First-principles data

- V3Co in No. 223: DFT (r2SCAN) calculated density 7.131 g cm⁻³, avg. NN distance rNN 2.378 angstrom, lattice constant a 4.620 angstrom, Co-site bond length averaged over the 12 nearest neighbours 2.583 angstrom [experiment: a = 4.675 Å (cubic)]
- rock-salt ZrN in No. 225, -3% biaxial strain parallel to (001), zero out-of-plane strain: CHGNet 0.3.0 (machine-learned potential) strain energy per atom 34.03 meV per atom, mean in-plane stress σ∥ (positive = tensile) -16.59 GPa
- ScGa2AlN4 in Cmmm: DFT (PBEsol) CBM effective mass 0.21 m_e
- LaScInN3 in No. 107: DFT (PBEsol) formation energy -1.02 eV atom⁻¹
- Li2IrGa in No. 216: PET-OMAD-S (machine-learned potential) bulk modulus B0 102 GPa
- clausthalite (PbSe), (001) biaxial strain, ε = +0.75%: DFT (PBEsol) calculated density 8.246 g cm⁻³, avg. NN distance rNN 3.048 angstrom, minimum first-shell distance around Pb 3.048 angstrom, maximum first-shell bond length around lead 3.075 angstrom, lattice strain perpendicular to the (001) planes -0.124 % [experiment: unstrained PbSe (clausthalite, cubic, Fm-3m): density = 8.1 g/cm³ (single crystal)]
- ZB InP: SevenNet-l3i5+D3(BJ) (machine-learned potential) mean atomic volume 25.6 Å³/atom [experiment: volume = 25.41 Å³/atom (diffraction)]
- AlBNAs in R3m, +0.8% biaxial strain in the (10-10) plane: DFT (PBEsol) (remark: doubtful: the gap is so narrow that the bands may be crossed or inverted) calculated minimum direct band gap 0.415 eV
- Au2S in No. 224, at 4 GPa: GW (G0W0@LDA) calculated minimum direct band gap 2.507 eV
- defect chalcopyrite ZnAl2Se4: DFT (PBEsol) elastic stiffness constant C33 65.09 GPa, elastic stiffness constant C44 36.30 GPa, VRH Poisson's ratio 0.249, longitudinal wave speed cL in a polycrystal 4.191 km s⁻¹, transverse sound velocity vt of the polycrystalline aggregate 2.421 km s⁻¹, Debye temperature ΘD from the average sound velocity 279.1 K
- InAl2N3 in No. 156: PET-OMAD-S (machine-learned potential) formation energy -0.89 eV atom⁻¹
- ZnSiN2 in R3m: DFT (PBEsol) bulk modulus B0 187 GPa
- 3C-SiC in No. 216, under uniaxial strain of +4.5% in the [111] direction: DFT (PBEsol) lattice constant a 4.412 angstrom, calculated density 3.105 g cm⁻³, avg. NN distance rNN 1.896 angstrom, minimum first-shell distance around Si 1.896 angstrom, maximum first-shell bond length around silicon 1.954 angstrom, average transverse strain -0.352 % [experiment: unstrained SiC (3C, F-43m): a = 4.36 Å (300 K); unstrained SiC (cubic, F-43m): density = 3.2 g/cm³ (298 K)]
- villiaumite (NaF): PET-OMAD-S+D3(BJ) (machine-learned potential) mean atomic volume 12.0 Å³/atom [experiment: volume = 12.44 Å³/atom (303 K, diffraction)]
- rock-salt SrSe in No. 225, under uniaxial strain of -0.75% in the [001] direction: DFT (PBE) directionally averaged hole effective mass (harmonic mean) 0.420 m_e, strain energy per atom 0.535 meV per atom, axial stress under uniaxial loading (tensile positive) -0.739 GPa
- T2-MgAl2C2 in P-3m1: HSE06@PBE calculated minimum direct band gap 3.845 eV
- TaAl in P4/mmm: optB88-vdW density of states N(E) averaged over approximately EF ± 0.2 eV 0.383 states/eV per atom, ⟨vF⟩ 5.969 10⁵ m/s, polarization-averaged intraband plasma energy 5.279 eV, basal-plane Drude plasma energy ħω_p 4.691 eV, intraband plasma frequency ωp (E ∥ c) 6.292 eV, mean ρ0 × λ over crystal directions 12.96 10⁻¹⁶ Ω m²
- AuGa2 in No. 225, under uniaxial strain of +1.2% in the [001] direction: DFT (r2SCAN) mean atomic volume 18.9 Å³/atom [experiment: unstrained AuGa2 (Fm-3m): volume = 18.57 Å³/atom (diffraction)]
- GaAlO3 in No. 160, (0001) biaxial strain, ε = -0.5%: PBE+D3(BJ) CBM effective mass 0.31 m_e
- CsCl-type YZn: DFT (PBEsol) calculated density 5.866 g cm⁻³, avg. NN distance rNN 3.050 angstrom, lattice constant a 3.522 angstrom, Y-site bond length averaged over the 8 nearest neighbours 3.050 angstrom [experiment: a = 3.558 Å (β' (ordered beta-brass type), single crystal, 4.2 K, X-ray diffraction)]
- dolomite-type CaB2SnO6: DFT (PBEsol) calculated VBM–CBM gap 3.92 eV
- RbLaS2 in R-3m: PET-OMAD-S (machine-learned potential) mean atomic volume 29.7 Å³/atom [experiment: volume = 30.54 Å³/atom (293 K, diffraction)]
- L12 TiPd3, same cell size and shape as TiZn3: DFT (PBEsol) (remark: doubtful) density of states N(E) averaged over approximately EF ± 0.2 eV 0.320 states/eV per atom
- CsSbF6 in R-3: DFT (r2SCAN) calculated VBM–CBM gap 6.19 eV
- Sr in Im-3m: DFT-LDA mean atomic volume 47.6 Å³/atom [experiment: Sr (Fm-3m): volume = 56.32 Å³/atom (diffraction)]
- SnSiO4 in I-4: DFT (PBEsol) calculated density 3.265 g cm⁻³, avg. NN distance rNN 1.686 angstrom, lattice constant a 5.260 angstrom, length of lattice vector c 7.750 angstrom, Sn-site bond length averaged over the 4 nearest neighbours 1.942 angstrom
- TaNbCN in No. 156, same cell size and shape as TaMoCN: DFT (PBEsol) calculated VBM–CBM gap 0.00 eV
- rock-salt BaS in Fm-3m: optB88-vdW CBM effective mass 0.43 m_e
- VH2 in Fm-3m, on the lattice of NbH2: DFT (r2SCAN) magnetic moment 0.61 μ_B/atom
- ε-ZrH2 in I4/mmm, -3.6% uniaxial strain along [100]: optB88-vdW calculated VBM–CBM gap 0.00 eV
- HfSnO4 in I41/amd: DFT (r2SCAN) calculated minimum direct band gap 3.166 eV
- B2 IrAl in Pm-3m, at 2.5 GPa: DFT (PBEsol) (remark: doubtful) density of states N(E) averaged over approximately EF ± 0.2 eV 0.258 states/eV per atom